{"formula": "BaAu5", "sg": "P6/mmm", "case": "+3% uniaxial strain along [1-100]", "xc": "DFT-LDA", "calculated bandgap energy [eV]": 0.00, "expt.": "unstrained BaAu5 (P6/mmm): band gap = 0 eV (a metal, no gap)"}
{"formula": "AlTiO3", "sg": "Pm-3m", "case": "at 4 GPa", "xc": "DFT-LDA", "calculated bandgap energy [eV]": 0.00}
{"formula": "tetragonal Sc3InAlN5", "sg": "I4mm, No. 107", "xc": "DFT (PBE)", "calculated bandgap energy [eV]": 0.37}
{"formula": "trigonal AlBN2", "sg": "P3m1, No. 156", "case": "under biaxial strain of -3% in the (0001) plane", "xc": "GW (G0W0@PBEsol)", "calculated bandgap energy [eV]": 4.94}
{"formula": "trigonal AsGe2BiSe5", "sg": "P3m1, No. 156", "xc": "DFT-LDA", "calculated bandgap energy [eV]": 0.00}
{"formula": "orthorhombic SnHfSi2O8", "sg": "Imm2, No. 44", "case": "at the lattice parameters of SnGeSi2O8", "xc": "HSE06@PBE", "calculated bandgap energy [eV]": 5.69}
{"formula": "orthorhombic BaTiO3", "xc": "HSEsol", "calculated bandgap energy [eV]": 3.55, "expt.": "BaTiO3 (P4mm): band gap = 3.2 eV"}
{"formula": "orthorhombic ZrTa3Si2", "sg": "Pmc21, No. 26", "case": "under biaxial strain of +3% in the (001) plane", "xc": "r2SCAN meta-GGA", "calculated bandgap energy [eV]": 0.00}
{"formula": "ZrPbPBr", "case": "nanosheet, in-plane εxx = εyy = +0.8%", "xc": "DFT (PBEsol)", "calculated bandgap energy [eV]": 0.00}
{"formula": "cubic CdZn3Se4", "sg": "P-43m, No. 215", "xc": "RPBE", "calculated bandgap energy [eV]": 1.25, "expt.": "CdZn3Se4 (alloy, F-43m): band gap = 2.46 eV (film, 15 K, photoluminescence)"}
{"formula": "hexagonal MoSeTe", "sg": "P63mc, No. 186", "xc": "DFT (PBE)", "calculated bandgap energy [eV]": 0.56}
{"formula": "rhombohedral Ga7AlP2As6", "sg": "R3, No. 146", "case": "under biaxial strain of +2.4% in the (0001) plane", "xc": "HSE06 hybrid DFT", "calculated bandgap energy [eV]": 0.32}
{"formula": "hexagonal IrCuAl2", "sg": "P63mc, No. 186", "case": "-2.4% [1-100] uniaxial strain", "xc": "DFT (PBEsol)", "calculated bandgap energy [eV]": 0.00}
{"formula": "CdHgSTe", "sg": "P3m1", "case": "-1% biaxial strain in the (0001) plane", "xc": "HSE06 hybrid DFT", "calculated bandgap energy [eV]": 0.00}
{"formula": "orthorhombic Mg2ZnO3", "sg": "Immm, No. 71", "xc": "DFT (PBEsol)", "calculated bandgap energy [eV]": 2.62}
{"formula": "rock-salt YN", "sg": "Fm-3m", "xc": "HSE06 hybrid DFT", "calculated bandgap energy [eV]": 1.03, "expt.": "band gap = 1.5 eV"}
{"formula": "tetragonal SnSiO4", "sg": "I41md, No. 109", "case": "under biaxial strain of +2.4% in the (001) plane", "xc": "DFT (PBEsol)", "calculated bandgap energy [eV]": 2.20}
{"formula": "trigonal Sb8Se3Te", "sg": "P3m1, No. 156", "case": "at the lattice parameters of Bi8Se3Te", "xc": "DFT-LDA", "calculated bandgap energy [eV]": 0.00}
{"formula": "wurtzite LaN", "xc": "HSE06 hybrid DFT", "calculated bandgap energy [eV]": 2.20}
{"formula": "tetragonal Hf2PbSiO8", "sg": "I-4m2, No. 119", "xc": "DFT (PBEsol)", "calculated bandgap energy [eV]": 2.10}
{"formula": "TaVSe5", "sg": "I4mm", "case": "at 8 GPa", "xc": "HSE06 hybrid DFT", "calculated bandgap energy [eV]": 0.00}
{"formula": "Al4TeSeP2", "sg": "Fmm2", "case": "at 6 GPa", "xc": "revTPSS", "calculated bandgap energy [eV]": 0.00}
{"formula": "trigonal CuAlO2", "sg": "P3m1, No. 156", "xc": "LAK", "calculated bandgap energy [eV]": 0.00}
{"formula": "wurtzite CdS", "xc": "HSE06 hybrid DFT", "calculated bandgap energy [eV]": 2.27, "expt.": "band gap = 2.4 eV (bulk)"}